Simulation summary

With linear response in r2SCAN, we obtain for Pt2ZnGa in P4/mmm, no. 123 a total EPC strength of 0.48.
With linear response in PBEsol, we obtain for ScHfSb in P4/nmm, no. 129 a total EPC strength of 0.40.
Calculations on CaLa3Sb2 in I4mm, no. 107 with linear response in PBEsol yield a total EPC strength of 0.64.
Calculations on LiMg2Tl in Fm-3m with linear response in PBEsol yield a total EPC strength of 0.55.
With linear response in PBEsol, we obtain for L21 Ru2HfAl a total EPC strength of 0.41.
With linear response in PBEsol, we obtain for tetragonal SnP a total EPC strength of 0.35.
Calculations on LaCd2 in P6/mmm, no. 191 with linear response in PBEsol yield a total EPC strength of 0.72.
With linear response in PBEsol, we obtain for Sr2Pd3Ag in P6_3/mmc, no. 194 a total EPC strength of 0.17.
Calculations on Hf3Tc2Zn in P-3m1, no. 164 with linear response in r2SCAN yield a total EPC strength of 0.25.
With linear response in r2SCAN, we obtain for TiTaRu2 in Fm-3m a total EPC strength of 0.78.
Calculations on LaPdSi in P-6m2, no. 187 with linear response in PBEsol yield a total EPC strength of 0.96.
With linear response in PBEsol, we obtain for LuIn2 in P6/mmm, no. 191 a total EPC strength of 0.45.
Calculations on CaIrSi3 in I4mm with linear response in PBEsol yield a total EPC strength of 0.55. When CaIrSi3 (I4mm) is measured, the electron–phonon coupling constant is 0.56 (noncentrosymmetric tetragonal, CeIrSi3 structure type, single crystal, by McMillan's formula, specific heat with McMillan inversion).
With linear response in PBEsol, we obtain for LaThBe4C4 in P4/mmm, no. 123 a total EPC strength of 0.63.
With linear response in r2SCAN, we obtain for Zr6RuBiSe in P-6, no. 174 a total EPC strength of 0.61.
Calculations on CaRh2 in Fd-3m, no. 227 with linear response in r2SCAN yield a total EPC strength of 1.76. Experiment gives it an electron–phonon coupling constant of 0.63 (polycrystal, by McMillan's formula, McMillan equation).